Calculated properties

zinc blende BN by hybrid DFT (HSE06) → computed energy gap 5.80 eV; vs lab value: band gap 6.36 eV (zincblende, 298 K)
wurtzite-derived Mg2SbN3 (space group Cmc21) by HSE06+D3 → computed energy gap 2.90 eV
LaCoO₃ (space group Pnma, orthorhombic) by hybrid DFT (HSE06) → computed energy gap 2.66 eV; vs lab value: LaCoO3 (R-3c): band gap 0.3 eV (at an unstated temperature, by optical conductivity)
Sc₂RhSn₆ (space group Cmmm, orthorhombic) by DFT (r2SCAN) → computed energy gap 0.00 eV
Cd₂Ge₂Sb₃P (space group C2, monoclinic) by hybrid DFT (HSE06) → computed energy gap 0.44 eV
CuAl5Se8 (space group F-43m) by DD-RSH-CAM with spin-orbit coupling → computed energy gap 1.90 eV
Sc2Ti2O7 (space group I-4) by hybrid DFT (HSE06) → computed energy gap 4.43 eV
sanmartinite (ZnWO₄) by hybrid DFT (HSE06) → computed energy gap 4.41 eV
ZnSnSbP (space group I2₁2₁2₁, orthorhombic) by hybrid DFT (HSE06) → computed energy gap 0.51 eV
Lu12Y11AgO24(O2)12 (space group Cm) by HSEsol → computed energy gap 1.66 eV
Cu₄SiP₈ (space group I4₁/a, tetragonal) by hybrid DFT (HSE06) → computed energy gap 1.92 eV
Rb₂Ge₂S₅ (space group C2/c, monoclinic) by hybrid DFT (HSE06) → computed energy gap 3.58 eV